HSE06 predicts that MnS2C2N2 (space group C2/m) has a calculated minimum vertical gap between the valence and conduction bands of 3.91 eV. HSE06 predicts that Rh2Ba3O9 (space group P6_3/mmc) has a calculated minimum vertical gap between the valence and conduction bands of 2.20 eV. HSE06 gives W3HfCl10 (space group C2/m) a calculated minimum vertical gap between the valence and conduction bands of 4.04 eV. r2SCAN gives AlF3 (space group P-1) a calculated minimum vertical gap between the valence and conduction bands of 7.54 eV. Measurements on AlF3 (R-3c) find a band gap of 11.0 eV (approximate value). HSE06+D3 predicts that Al2MgSi2As2 (space group R-3m) has a calculated minimum vertical gap between the valence and conduction bands of 2.31 eV, a calculated E_g (with SOC) of 0.43 eV, a D_calc of 3.36 g cm⁻³ and an E_hull (compound itself excluded from the hull) of 59 meV per atom. HSE06 predicts that VO2F·H2O (space group P1) has a calculated minimum vertical gap between the valence and conduction bands of 3.90 eV. HSE06 predicts that AuCs3I2 (space group P-3m1) has a calculated minimum vertical gap between the valence and conduction bands of 3.79 eV. HSE06 predicts that BaAu2O2 (space group I41/amd) has a calculated minimum vertical gap between the valence and conduction bands of 2.62 eV. HSE06 gives BeTe (space group P42/mnm) a calculated minimum vertical gap between the valence and conduction bands of 2.90 eV and a calculated E_g (with SOC) of 2.32 eV. Measurements on BeTe (zinc blende, F-43m) find a smallest direct gap of 4.1 eV (300 K, optical reflection) and a band gap of 2.8 eV (300 K, indirect, optical reflection). HSE06 gives Al2MgTe4 (space group Pc) a calculated minimum vertical gap between the valence and conduction bands of 2.94 eV and a calculated E_g (with SOC) of 2.50 eV. HSE06 predicts that ordered W0.5Mo0.5SeS (space group P-6m2) has a calculated minimum vertical gap between the valence and conduction bands of 0.88 eV and a calculated E_g (with SOC) of 0.59 eV. In experiments on W0.5Mo0.5SeS (alloy, P63/mmc), the optical gap is 1.74 eV (nanostructure, UV-Vis absorbance). HSE06 gives Sn3HfMg2I14 (space group P1) a calculated minimum vertical gap between the valence and conduction bands of 2.49 eV and a D_calc of 4.34 g cm⁻³. HSE06 predicts that ordered K0.5Li0.5C (space group Pmmn) has a calculated minimum vertical gap between the valence and conduction bands of 5.36 eV. HSE06 gives zeta-Nb2O5 a calculated minimum vertical gap between the valence and conduction bands of 4.22 eV. When Nb2O5 (orthorhombic, Pbam) is measured, the band gap is 3.5 eV. HSE06 predicts that Mo6ThTe8 (space group R-3) has a calculated minimum vertical gap between the valence and conduction bands of 0.85 eV and a calculated E_g (with SOC) of 0.66 eV. HSE06 gives SnWO4 (space group P213) a calculated minimum vertical gap between the valence and conduction bands of 4.75 eV and a calculated E_g (with SOC) of 4.55 eV. In the lab, it shows a band gap of 2.6 eV (β, cubic). LAK gives Ba2V2O7 (space group C2/c) a calculated minimum vertical gap between the valence and conduction bands of 3.96 eV. As measured, Ba2V2O7 (P-1) has a band gap of 3.09 eV (powder, UV-visible absorption edge). r2SCANh predicts that Lu2Se3 (space group R-3c) has a calculated minimum vertical gap between the valence and conduction bands of 3.24 eV, a D_calc of 7.20 g cm⁻³ and an E_hull (compound itself excluded from the hull) of 32 meV per atom. r2SCAN+U gives GaNiLa2O6 (space group C2/m) a calculated minimum vertical gap between the valence and conduction bands of 0.80 eV. HSE06 predicts that IrSr4O6 (space group R-3c) has a calculated minimum vertical gap between the valence and conduction bands of 1.44 eV. HSE06 gives luzonite Ga0.75Al0.25As (space group P-43m) a calculated minimum vertical gap between the valence and conduction bands of 1.66 eV and a calculated E_g (with SOC) of 1.55 eV. Measurements on Ga0.75Al0.25As (alloy, F-43m) find a band gap of 1.81 eV (film, 300 K, direct, reflectivity). HSE06 predicts that Ti3GaKO8 (space group P2/m) has a calculated minimum vertical gap between the valence and conduction bands of 4.29 eV. HSE06 gives Al3SbTe3 (space group R3m) a calculated minimum vertical gap between the valence and conduction bands of 1.46 eV. r2SCAN predicts that LaTlO2 (space group R-3m) has a calculated minimum vertical gap between the valence and conduction bands of 2.26 eV.